According to PBEsol, ZnCd$_5$Se$_3$S$_3$ (No. 6) has an average bond length from S to its 4 closest atoms of 2.515 Å.
At the PBEsol level, Bi substituting for Mo in A15 Mo3Ge (Pm-3n) (1 in 24) shows a substitution energy E$_{sub}$ of 4.23 eV.
At the PET-OMat-S (machine-learned potential) level, Hf$_3$VAl$_2$C$_2$ (No. 156) shows a bulk modulus B of 142 GPa.
According to HSE06, Cs2TlRhCl6 (Fm-3m) has a computed width of the largest electronic gap close to E$_F$ of 3.289 eV and a computed energy gap between occupied and unoccupied states of 3.289 eV.
At the HSE06 level, the (100) surface of Pt7Sn3 (C2/m) (7.6 Å film) shows a density of states N(E) averaged over approximately E$_F$ ± 0.2 eV of 0.348 states/eV per atom.
According to r²SCAN, a neutral vacant Ca site in CaPdIn$_5$ (No. 123) (28-atom cell) (remark: doubtful) has a density of states N(E) averaged over approximately E$_F$ ± 0.4 eV of 0.347 states/eV per atom.
At the LDA level, the (100) surface plane of Sc$_2$Se (No. 62) (14.4 Å film) shows a computed bandgap energy of 0.00 eV.
According to TASK, the (11-20) surface plane of Ca$_3$SeC$_3$ (No. 187) (4.0 Å film) has an electron affinity of 0.64 eV.
According to PBEsol+DMFT, MoNiP (Pnma) has a computed bandgap energy of 0.00 eV. In the lab, MoNiP (Fe2P type, P-62m) shows a band gap of 0 eV (a metal, no gap).
At the optB88-vdW level, CdPbP$_2$ (No. 122) shows an average volume per atom of 28.4 A^3/atom.
According to PBEsol, NaAg11Sb4O16 (P2) has an average volume per atom of 13.7 A^3/atom.
According to r2SCAN+rVV10, the (010) surface plane of K$_2$PbSn$_2$Se$_4$ (No. 12) (4.2 Å film) has an electron affinity of 3.52 eV.
According to BEEF-vdW, Sn substituting for Pt in L12 Fe$_3$Pt (No. 221) (1 in 8) (remark: doubtful: it includes the strain energy of another functional's geometry) has a substitution energy E$_{sub}$ of 0.77 eV.
At the PBEsol level, Mo substituting for P in CuPN2 (I-42d) (25% Mo) shows a computed energy gap between occupied and unoccupied states of 0.000 eV.
At the rVV10 level, ZrMoTe$_4$ (No. 8) shows a computed bandgap energy of 0.00 eV.
At the r²SCAN level, the (100) surface plane of Al$_4$PAs$_2$Sb (No. 121) (5.7 Å film) shows an ionization potential (IP) of 5.64 eV.
At the PBEsol level, Ir$_4$Pt$_2$Al$_3$Co$_3$ (No. 139) shows a ΔH$_{mix}$ relative to Ir$_2$PtAl$_3$ (P4/mmm) and Ir$_2$PtCo$_3$ (P4/mmm) of 55.04 meV per atom, a Poisson's ratio (Voigt–Reuss–Hill average) of 0.309, a speed of sound (longitudinal, polycrystalline) of 5.185 km/s, a polycrystalline transverse sound velocity of 2.725 km/s and a θ$_D$ from the mean sound velocity of 384.4 K.
At the HSE06 level, tetragonal LaVO$_4$ shows a unit cell dimension a of 7.465 Å and a c-axis length of 6.511 Å. Experimentally, it has a = 7.458, c = 6.542 Å (X-ray diffraction).
At the HSE06 level, Sb substituting for Ag in Ba$_2$AgO$_3$ (No. 71) (1 in 5) shows a substitution energy E$_{sub}$ of -2.59 eV.
At the PBEsol level, a neutral vacant As site (site 1 of 2) in Ga$_6$SbAs$_5$ (No. 157) (36-atom cell) (remark: doubtful) shows a total spin moment m$_s$ of the cell of 0.226 μB and a highest spin magnetic moment among all atomic sites of 0.015 μB.
At the r2SCAN+rVV10 level, a neutral vacant Co site (site 1 of 3) in La$_2$Co$_3$NiSi$_4$ (No. 115) (30-atom cell, from the pure elements) (remark: doubtful: it includes the strain energy of another functional's geometry) shows a formation energy E$_f$ of 1.61 eV.
According to PBEsol, La$_2$AuZnSi$_2$ (No. 187) has a bulk modulus B of 89 GPa.
At the PET-OMat-S (machine-learned potential) level, Co5PtAl8 (P2/m) shows a θ$_D$ from the mean sound velocity of 506.5 K.
According to HSE06, a neutral Au-on-K antisite in K2AuSb (Cmcm) (32-atom cell, from the pure elements) (remark: doubtful: it includes the strain energy of another functional's geometry) has a formation energy E$_f$ of 0.92 eV.
According to LDA, Mo$_2$Rh$_5$Co (No. 38) has a density of states N(E) averaged over approximately E$_F$ ± 0.4 eV of 0.845 states/eV per atom and a highest spin magnetic moment among all atomic sites of 0.001 μB.
According to HSE06, Pb$_7$Ga$_2$ (No. 162) has a computed bandgap energy of 0.00 eV.
According to PBEsol, TiTaCo$_2$AlNi$_3$ (No. 25) has a density of states N(E) averaged over approximately E$_F$ ± 0.4 eV of 0.644 states/eV per atom.
According to HSE06, Sn substituting for Ge in CuAl2-type FeGe$_2$ (1 in 16) has a density of states N(E) averaged over approximately E$_F$ ± 0.4 eV of 0.237 states/eV per atom, a spin polarization near E$_F$ of 26.37 %, a total spin moment m$_s$ of the cell of 16.6 μB and a highest spin magnetic moment among all atomic sites of 2.605 μB.
According to HSE06, the (100) surface plane of RhCuSe$_4$ (No. 10) (4.8 Å film) has a density of states N(E) averaged over approximately E$_F$ ± 0.2 eV of 0.533 states/eV per atom.
At the r2SCAN+SOC level, the (110) surface plane of CaMgYZn (No. 216) (5.2 Å film) shows an E$_{vac}$ − E$_F$ of 3.18 eV.
According to r2SCAN+D3(BJ)-ATM, the (11-20) surface plane of Cd$_3$HgZnS$_5$ (No. 160) (6.1 Å film) has a computed bandgap energy of 1.95 eV.
According to optB88-vdW, Mn substituting for Ta in TaS$_2$ (No. 166) (1 in 8) has a density of states N(E) averaged over approximately E$_F$ ± 0.4 eV of 0.494 states/eV per atom, a spin polarization near E$_F$ of 2.79 % and a highest spin magnetic moment among all atomic sites of 3.300 μB.